Simulation summary

Formula; Space group; Functional; Remark; top zone-centre optical mode [cm-1]; expt.
zinc monoselenide; P42/mnm, #136; DFT (r2SCAN); without LO-TO splitting; 229; ZnSe (zincblende, F-43m): highest zone-centre phonon = 207 cm⁻¹ (Raman scattering)